DFT results

compound	space group	system	experimental value	functional	remark	result
Ba2YGaTe5	No. 36	-3.6% strain along the [001] axis, no transverse cell relaxation	unstrained Ba2YGaTe5 (Cmc21): band gap 1.08 eV (powder, diffuse reflectance)	DFT (LDA)	-	calculated band gap 0.18 eV
h-magnesium monoxide	-	+0.75% strain applied along the [0001] axis	-	DFT-PBE	-	energy relative to the unstrained cell 0.343 meV/atom; uniaxial stress, positive in tension 1.451 GPa
Ba3PbO	No. 221	lattice fixed to that of Sr3PbO	-	CHGNet 0.3.0 (machine-learned potential)	-	longitudinal speed of sound in a polycrystal 3.515 km/s; transverse speed of sound in a polycrystal 1.544 km/s; elastic Debye temperature 170.0 K
CuPt-ordered InGaAs2	-	biaxial ε∥ = -1.5%, (0001) plane	-	DFT-PBE	-	energy relative to the unstrained cell 4.550 meV/atom; mean in-plane stress, positive in tension -1.825 GPa
NiRhCo	No. 156	-	-	SevenNet-0 (machine-learned potential)	-	volume 12.3 Å³ per atom
AuGaSeTe	No. 160	-	-	DFT-PBEsol	-	energy of formation -0.17 eV per atom
HfSnSi2O8	I-4m2	-	-	DFT-PBEsol	-	volume 10.7 Å³ per atom
MgBeO2	No. 156	-	-	DFT (LDA)	-	energy of formation -2.80 eV per atom
NbGeO4	Cmmm	-	-	DFT-PBE	-	elastic Debye temperature 671.1 K
3C-SiC	F-43m	-	formation enthalpy -65.3 kJ/mol (cubic, beta, 298.15 K)	rSCAN	-	energy of formation -0.36 eV per atom
Y3Si6N11	No. 100	-	-	GFN1-xTB (tight binding)	doubtful	hole mass (harmonic mean over directions) 4.303 m_e
TaMo3S8	No. 44	-1% strain applied along the [001] axis	-	vdW-DF	-	calculated band gap 0.00 eV
PdAu	No. 166	biaxial ε∥ = -1%, (10-10) plane	-	EAM (force field)	-	energy relative to the unstrained cell 1.809 meV/atom; mean in-plane stress, positive in tension -1.840 GPa
NiPdSi	No. 216	-	-	PET-OMat-S (machine-learned potential)	-	volume 14.1 Å³ per atom
WMoAsP	No. 25	+3% strain applied along the [010] axis	-	PET-OMat-S (machine-learned potential)	-	volume 15.5 Å³ per atom
Hf3Zr2S10	-	sheet, +1.5% uniaxial strain along a shortest lattice vector	-	DFT-PBEsol	doubtful	mean electron mass 0.49 electron masses
La2Ni2I	No. 187	(11-20) plane strained biaxially by -2.25%, remaining dimensions unchanged	-	PBEsol+SOC	-	density of states within about 0.2 eV of the Fermi level 0.906 states/eV per atom
PtCuAl	No. 107	pressurized to 9 GPa	-	DFT-PBEsol	-	change in volume -4.567 %
TiPtSe4	No. 10	lattice fixed to that of ZrPtSe4	-	PBE+D3(BJ)	doubtful	density of states within about 0.2 eV of the Fermi level 0.258 states/eV per atom
CsAgO	No. 139	-	volume 26.96 Å³/atom (diffraction)	DFT (LDA)	-	volume 25.2 Å³ per atom
Rb4HCl3	P4/mmm	-	-	PBEsol+D3	without LO-TO splitting	top optical phonon 541 cm⁻¹
YSc2N3	No. 164	+2% strain applied along the [0001] axis	-	DFT-PBEsol	-	calculated band gap 0.00 eV
LuPrSn6	P4/mmm	-	-	DFT-r2SCAN	-	net moment 0.32 μB per atom
δ1-molybdenum mononitride	-	biaxial ε∥ = +2.4%, (0001) plane	unstrained MoN (P63mc): volume 10.01 Å³/atom (diffraction)	DFT-PBEsol	-	volume 10.2 Å³ per atom
B3 zinc monoxide	-	-	band gap 3.27 eV (zinc blende)	DFT (LDA)	-	calculated band gap 0.64 eV
wurtzite gallium mononitride	-	-	highest zone-centre phonon 692 cm⁻¹ (300 K, inelastic x-ray scattering)	PBE+D3(BJ)	without LO-TO splitting	top optical phonon 671 cm⁻¹
NbSiCSn	No. 25	-	-	DFT-PBE	-	volume 17.4 Å³ per atom
TaSn3Se8	P2/m	-0.5% biaxial strain in the (010) plane	-	PBE+D3(BJ)	-	volume 24.9 Å³ per atom
Cd2Zn3S3Se2	R3m	-3% uniaxial strain along [0001]	-	MACE-MPA-0+D3(BJ) (machine-learned potential)	-	volume 22.8 Å³ per atom
L12 MgAg3	Pm-3m	-	-	EAM (force field)	-	shear modulus (Hill average) 21.09 GPa; Young's modulus (Hill average) 58.41 GPa; elastic constant C11 96.65 GPa; elastic constant C12 78.29 GPa; elastic constant C44 36.43 GPa
β-nickel diarsenide	-	biaxial ε∥ = +2.4%, (001) plane	-	DFT-PBEsol	-	longest distance from Ni to its first shell of neighbours 2.385 Å; strain normal to the (001) plane -2.521 %
KAg3Se2	No. 12	-	-	DFT-r2SCAN	-	shortest distance from Ag to its first shell of neighbours 2.605 Å; longest distance from Ag to its first shell of neighbours 3.198 Å